PBEsol run on AlBN₂ (space group P3m1) finished: atomic volume = 8.2 A^3/atom
PET-MAD-S 1.6 (machine-learned potential) run on ordered Ga₀.₅In₀.₅Bi (space group P3m1) finished: B0 = 37 GPa
revPBE run on L10 FePd (space group P4/mmm), ferromagnetic configuration finished: D(E) averaged from about 0.4 eV below to about 0.4 eV above EF = 0.686 states/eV per atom, spin polarization near EF = -58.40 %, largest local spin magnetic moment μ_spin = 3.029 μB [measured: FePd (P4/mmm): ordered moment 3.01 μB (for Fe, extrapolated from room temperature to 0 K, by neutron diffraction)]
PBE+D3(BJ) run on ZnSn₃O₄ (space group P4mm) finished: mh* (harmonic average over directions) = 0.945 mₑ
GFN1-xTB (tight binding) run on AlGa₅As₆ (space group Cm), (001)-plane biaxial strain: +0.5% finished: atomic volume = 23.8 A^3/atom
PBEsol run on orthorhombic perovskite potassium niobate, relaxed from orthorhombic Amm2 (remark: doubtful) finished: mean nearest-neighbour distance = 2.060 Å, min. NN distance for Nb = 1.865 Å
PET-MAD-S 1.6+D3(BJ) (machine-learned potential) run on ZnK₄As₂ (space group R3̄m) (remark: without LO-TO splitting) finished: highest Γ-point phonon frequency = 339 cm⁻¹
LDA run on FeLiS₂ (space group P3̄m1), strained +5.4% in shear between [0001] and [11̄00] finished: theoretical bandgap energy = 0.00 eV
r2SCAN run on ordered LiCl₀.₅Br₀.₅ (space group P3m1), (0001)-plane biaxial strain: +1% finished: static εr = 4.7
PBE run on Bi₂O₃ (bismuth oxide) (space group P3̄m1), at 1.5 GPa finished: a = 3.875 Å, unit-cell parameter c = 5.998 Å, calculated density = 9.920 g/cm³, mean nearest-neighbour distance = 2.398 Å, minimum distance from Bi to its nearest neighbors = 2.329 Å, longest Bi bond length in the first coordination shell = 2.359 Å [measured: Bi2O3 (α (bismite), P21/c) at ambient pressure: density 9.371 g/cm³ (298 K, X-ray density)]
PBE run on InSc₂N₃ (space group P3̄m1), at 4.5 GPa (remark: without LO-TO splitting) finished: highest Γ-point phonon frequency = 617 cm⁻¹
r2SCAN run on RbZn4As3 (space group P4/mmm), -1.5% biaxial strain in the (001) plane finished: E_strain = 3.359 meV per atom, mean biaxial stress (tension positive) = -1.637 GPa
PBEsol run on Ba2HfZrO6 (space group P4/mmm) finished: effective mass of electrons = 0.48 mₑ
rSCAN run on WTiS₂Se₂, two-dimensional (2D) nanosheet finished: D(E) averaged from about 0.2 eV below to about 0.2 eV above EF = 0.537 states/eV per atom
PET-OMat-S (machine-learned potential) run on ZrSeTe, two-dimensional (2D) nanosheet finished: average in-plane Young's modulus of the sheet = 44.36 N/m
r2SCAN run on Re₂YSiC (space group Cmcm), +1.5% axial strain in the [100] direction finished: D(E) averaged from about 0.2 eV below to about 0.2 eV above EF = 0.407 states/eV per atom
PET-OMAD-S (machine-learned potential) run on ScSbSeTe₂, two-dimensional (2D) nanosheet, biaxially strained in plane by +1.2% finished: E_strain = 1.797 meV per atom, avg. in-plane σ2D (tension > 0) = 0.827 N/m
PBE run on silicon-I (remark: without LO-TO splitting) finished: highest Γ-point phonon frequency = 502 cm⁻¹ [measured: highest zone-centre phonon 521 cm⁻¹ (diamond, Raman scattering)]
PBEsol run on SnPb₄Se₅ (space group I4/mmm) finished: atomic volume = 28.0 A^3/atom
PBEsol run on NbTaHfC₃ (space group P3m1) (remark: doubtful: it includes the strain energy of another functional's geometry) finished: E_f = -0.80 eV atom⁻¹
r2SCAN run on SnWO5 (space group Pmn21) finished: a = 3.802 Å, b lattice parameter = 3.870 Å, unit-cell parameter c = 13.38 Å, calculated density = 6.455 g/cm³, mean nearest-neighbour distance = 1.883 Å, minimum distance from Sn to its nearest neighbors = 1.934 Å
PBEsol run on GaCl₂ (gallium dichloride) (space group Pnna), (001)-plane biaxial strain: -1.5% finished: atomic volume = 26.0 A^3/atom [measured: unstrained GaCl2 (Pnna): volume 27.92 Å³/atom (diffraction)]
MACE-MPA-0+D3(BJ) (machine-learned potential) run on SnZnCdO₄ (space group Pmc2₁) (remark: doubtful: it relaxed to a cell whose proportions differ from the given one's by over 8%) finished: atomic volume = 12.1 A^3/atom
PBE+D3(BJ) run on Pt₂NbS₂Te₄ (space group P3m1) finished: E_f = -0.43 eV atom⁻¹